First-principles data

Within DFT-PBEsol, In₃As₂Sb in P3m1 (remark: doubtful: the k-mesh, or the interpolation on it, may be too coarse) is found to have a longitudinal speed of sound in a polycrystal of 3.726 km/s, a transverse speed of sound in a polycrystal of 1.931 km/s and an elastic Debye temperature of 206.3 K.
Within MACE-MPA-0 (machine-learned potential), RhAl₃ in Pm3̄m is found to have a longitudinal speed of sound in a polycrystal of 6.319 km/s, a transverse speed of sound in a polycrystal of 3.035 km/s and an elastic Debye temperature of 417.9 K.
Cs2AgAsBr6 in Fm-3m was studied in PET-OMat-S (machine-learned potential), where its longitudinal speed of sound in a polycrystal equals 2.784 km/s, its transverse speed of sound in a polycrystal equals 1.374 km/s and its elastic Debye temperature equals 141.4 K.
Within PET-MAD-S 1.6 (machine-learned potential), fcc Ca in Fm-3m is found to have a longitudinal speed of sound in a polycrystal of 4.561 km/s, a transverse speed of sound in a polycrystal of 2.647 km/s and an elastic Debye temperature of 249.3 K. In the lab, Ca (Fm-3m) shows a longitudinal speed of sound of 4180 m/s (α (Cu type, fcc)), a transverse speed of sound of 2210 m/s, or 2.21 km/s (α (Cu type, fcc)) and a Debye temperature of 226 K (calorimetric, heat capacity Debye fit).
Within PET-MAD-S 1.6 (machine-learned potential), cuprite-type gold(I) oxide is found to have a longitudinal speed of sound in a polycrystal of 2.889 km/s, a transverse speed of sound in a polycrystal of 0.192 km/s and an elastic Debye temperature of 25.06 K.
KRhIn in F-43m was studied in SevenNet-0 (machine-learned potential), where its longitudinal speed of sound in a polycrystal equals 3.494 km/s, its transverse speed of sound in a polycrystal equals 1.828 km/s and its elastic Debye temperature equals 204.2 K.
gallium bismuthide in F4̄3m (constrained to the GaSb lattice) was studied in PET-OMAD-S (machine-learned potential), where its longitudinal speed of sound in a polycrystal equals 3.158 km/s, its transverse speed of sound in a polycrystal equals 1.217 km/s and its elastic Debye temperature equals 134.5 K.
Within MACE-MPA-0 (machine-learned potential), L12 VPd₃ is found to have a longitudinal speed of sound in a polycrystal of 5.416 km/s, a transverse speed of sound in a polycrystal of 3.009 km/s and an elastic Debye temperature of 404.9 K. Experiment gives VPd3 (I4/mmm) a longitudinal speed of sound of 5.14 km/s (by ultrasonic measurement, on a polycrystal) and a transverse speed of sound of 2.66 km/s (by ultrasonic measurement, on a polycrystal).
Within PET-OMat-S (machine-learned potential), KMgNdHg in F4̄3m is found to have a longitudinal speed of sound in a polycrystal of 2.743 km/s, a transverse speed of sound in a polycrystal of 1.448 km/s and an elastic Debye temperature of 153.1 K.
ScRu3C in Pm-3m was studied in PET-OMat-S (machine-learned potential), where its longitudinal speed of sound in a polycrystal equals 6.938 km/s, its transverse speed of sound in a polycrystal equals 4.060 km/s and its elastic Debye temperature equals 562.0 K.
cubic perovskite yttrium orthoaluminate was studied in MACE-MPA-0 (machine-learned potential), where its longitudinal speed of sound in a polycrystal equals 8.245 km/s, its transverse speed of sound in a polycrystal equals 4.905 km/s and its elastic Debye temperature equals 744.9 K. In the lab, YAlO3 (Pnma) shows a longitudinal speed of sound of 8.13 km/s (at room temperature, from the elastic moduli and density). In the lab, YAlO3 (perovskite structure, Pnma) shows a transverse speed of sound of 4.57 km/s (polycrystal).
ordered Cd₀.₇₅Hg₀.₂₅Te in P4̄3m was studied in PET-OMAD-S (machine-learned potential), where its longitudinal speed of sound in a polycrystal equals 2.995 km/s, its transverse speed of sound in a polycrystal equals 1.403 km/s and its elastic Debye temperature equals 144.7 K.
CsCl-type CsBr in Pm-3m was studied in SevenNet-0 (machine-learned potential), where its longitudinal speed of sound in a polycrystal equals 2.213 km/s, its transverse speed of sound in a polycrystal equals 1.210 km/s and its elastic Debye temperature equals 115.1 K. As measured, CsBr (Pm-3m) has a longitudinal speed of sound of 2.478 km/s (CsCl type, single crystal, 298 K, Hill average of single-crystal constants, ultrasonic pulse), a transverse speed of sound of 1.393 km/s (CsCl structure, polycrystal, derived from elastic constants and density, VRH average) and a Debye temperature of 149 K (CsCl structure, 298 K, from elastic constants, from room-temperature elastic constants).
B2 MgAg in Pm3̄m was studied in PET-OMAD-S (machine-learned potential), where its longitudinal speed of sound in a polycrystal equals 4.074 km/s, its transverse speed of sound in a polycrystal equals 2.089 km/s and its elastic Debye temperature equals 267.6 K.
Within MACE-MPA-0 (machine-learned potential), Fe3ZnN in Pm-3m is found to have a longitudinal speed of sound in a polycrystal of 5.958 km/s, a transverse speed of sound in a polycrystal of 3.226 km/s and an elastic Debye temperature of 486.0 K.
Within rigid-ion Morse (force field), titanium orthosilicate in F4̄3m (initial structure: F4̄3m) is found to have a longitudinal speed of sound in a polycrystal of 8.934 km/s, a transverse speed of sound in a polycrystal of 4.216 km/s and an elastic Debye temperature of 520.2 K.
Within PET-OMAD-S (machine-learned potential), L12 Pt₃Ag in Pm3̄m is found to have a longitudinal speed of sound in a polycrystal of 4.025 km/s, a transverse speed of sound in a polycrystal of 1.854 km/s and an elastic Debye temperature of 250.8 K.
normal spinel magnesium orthotitanate (constrained to the Fe₂TiO₄ lattice) was studied in PET-OMat-S (machine-learned potential), where its longitudinal speed of sound in a polycrystal equals 7.717 km/s, its transverse speed of sound in a polycrystal equals 4.322 km/s and its elastic Debye temperature equals 634.8 K. In experiments on unstrained Mg2TiO4 (spinel, Fd-3m), the longitudinal speed of sound is 8.48 km/s (polycrystal) and the transverse speed of sound is 4.67 km/s (polycrystal).
Within PW91, rocksalt germanium selenide in Fm3̄m is found to have a longitudinal speed of sound in a polycrystal of 4.629 km/s, a transverse speed of sound in a polycrystal of 2.836 km/s and an elastic Debye temperature of 328.8 K.
Within GFN1-xTB (tight binding), vanadium nitride in Fm3̄m (at a pressure of 9 GPa) is found to have a longitudinal speed of sound in a polycrystal of 6.098 km/s, a transverse speed of sound in a polycrystal of 2.761 km/s and an elastic Debye temperature of 465.4 K. In experiments on VN (Fm-3m) at ambient pressure, the Debye temperature is 420 K (calorimetric).
zincblende mercury telluride was studied in WC, where its longitudinal speed of sound in a polycrystal equals 2.781 km/s, its transverse speed of sound in a polycrystal equals 1.325 km/s and its elastic Debye temperature equals 135.7 K. Measurements on HgTe (F-43m) find a longitudinal speed of sound of 2.76 km/s (298 K) and a Debye temperature of 141 K (from elastic constants, from ultrasonic elastic constants).
Within PET-OMAD-S (machine-learned potential), geversite (platinum diantimonide) is found to have a longitudinal speed of sound in a polycrystal of 4.029 km/s, a transverse speed of sound in a polycrystal of 2.179 km/s and an elastic Debye temperature of 256.5 K. Experimentally, it has a Debye temperature of 325 K (single crystal, 300 K, calorimetric, approximate, heat capacity).
tungsten was studied in PET-OMAD-S (machine-learned potential), where its longitudinal speed of sound in a polycrystal equals 4.829 km/s, its transverse speed of sound in a polycrystal equals 2.473 km/s and its elastic Debye temperature equals 329.4 K. Measurements on it find a longitudinal speed of sound of 5320 m/s (bcc), a transverse speed of sound of 2887 m/s (293 K, annealed) and a Debye temperature of 405 K (calorimetric, from specific heat at very low temperatures).
CdHg2S3 in P3m1 was studied in DFT-PBE (remark: doubtful: the k-mesh, or the interpolation on it, may be too coarse), where its longitudinal speed of sound in a polycrystal equals 3.370 km/s, its transverse speed of sound in a polycrystal equals 1.553 km/s and its elastic Debye temperature equals 174.2 K.